Mo$_{2}$FeB$_{2}$ [P4/mbm, #127], (110) biaxial strain, ε$_{∥}$ = +2.4%, ε$_{⊥}$ = 0 / r2SCAN / total magnetic moment per atom 0.50 μB per atom
Pt3Cu5 [I-4m2] / r2SCAN / average volume per atom 13.1 A^3/atom
NiO, two-dimensional (2D) nanosheet / LDA / total magnetic moment per atom 0.49 μB per atom
Cs2KMn2F7 [I4/mmm] / r2SCAN / maximum atom-resolved spin moment 4.600 Bohr magnetons
FeSi$_{5}$ [I4/mcm, #140], ε$_{biax}$ = -2% in the (001) plane / r2SCAN / average volume per atom 12.5 A^3/atom
sulvanite-type Cu3NbTe4 [P-43m] / r2SCAN / density ρ 6.111 g/cc / mean distance to the closest neighbouring atom 2.588 Å / unit cell dimension a 5.998 Å / mean distance between the niobium site and the 4 closest atoms 2.655 Å [measured: a = 5.923 Å (powder)]
rock salt CdS / AM05 / calculated minimum direct band gap 1.810 eV [measured: CdS (P63mc): band gap 2.4 eV (bulk)]
TiMo2Pt2Al4 [C222], at 4 GPa / HSE06 / average volume per atom 14.9 A^3/atom
InGaS2 [P3m1] / r2SCAN+D3(BJ) / elastic stiffness c13 10.60 GPa / elastic stiffness c33 37.61 GPa / elastic stiffness c44 9.55 GPa / ν$_{H}$ 0.260
PtSeO4 [Cmcm] / LDA / hole effective mass (harmonic mean over directions) 1.891 m₀
Y$_{4}$Ag$_{2}$ZnGa [R-3m, #166], +3.38% shear, axes [1-100] and [11-20] / r2SCAN-L / DOS near E$_{F}$ (about ±0.2 eV) 0.751 states/eV per atom
Sc$_{8}$In$_{2}$AlGa [Imm2, #44], ε$_{biax}$ = +3% in the (100) plane / PBEsol / DOS near E$_{F}$ (about ±0.4 eV) 1.164 states/eV per atom / energy difference ΔE with respect to the unstrained lattice 14.32 meV atom⁻¹ / mean in-plane stress σ$_{∥}$ (positive = tensile) 3.281 GPa
CaPb3Ge2O8 [C2], +1% uniaxial strain along [010] / LDA / calculated minimum direct band gap 2.920 eV
A-type Y$_{2}$O$_{3}$, ε_[11-20] = -3%, uniaxial / HSE06 / unit cell dimension a 3.691 Å / c 5.872 Å / density ρ 5.580 g/cc / mean distance to the closest neighbouring atom 2.247 Å / minimum first-shell distance around O 2.187 Å / longest O–X distance (X = first-shell neighbor) 2.721 Å [measured: unstrained Y2O3 (bcc, Ia-3): density 5.03 g/cm³]
Si$_{2}$CN$_{4}$ [Aea2, #41] / PBEsol / calculated VBM–CBM gap 4.27 eV
BaSbO$_{3}$ [C2/m, #12], ε_[001] = +0.75%, uniaxial / PET-OMat-S (machine-learned potential) / average volume per atom 15.8 A^3/atom
InAl2C [R-3m] / PBEsol / elastic stiffness c33 286.3 GPa / elastic stiffness c44 15.13 GPa / ν$_{H}$ 0.305
NiZn$_{2}$Al [P6$_{3}$/mmc, #194], in the unit cell of PtZn$_{2}$Al / OFR2 / calculated VBM–CBM gap 0.00 eV
Ge$_{3}$P$_{4}$ [P-43m, #215] / r2SCAN / arithmetic mean of the Voigt and Reuss shear moduli 48.20 GPa / isotropic Young's modulus in the Voigt–Reuss–Hill (VRH) scheme 115.1 GPa / elastic stiffness c11 109.9 GPa / elastic stiffness c12 39.15 GPa / elastic stiffness c44 59.28 GPa
Br [I4/mmm, #139] / rev-vdW-DF2 / DOS near E$_{F}$ (about ±0.2 eV) 0.449 states/eV per atom / Fermi-surface average of v$_{F}$ 12.22 10⁵ m/s
CsRbBrI [P4/mmm], -3% uniaxial strain along [100], other dimensions held / optB88-vdW (remark: without LO-TO splitting) / highest Γ-point phonon frequency 104 cm-1
FeNi$_{4}$ [I4/m, #87] / MACE-MPA-0 (machine-learned potential) / lowest zone-centre optic mode frequency (negative when imaginary) 175.7 cm-1
NaN$_{3}$ [C2/m, #12] / vdW-DF3-opt1 / average volume per atom 13.7 A^3/atom
AlPb$_{2}$TaO$_{6}$ [Fm-3m, #225] / r2SCAN (remark: without LO-TO splitting) / highest Γ-point phonon frequency 833 cm-1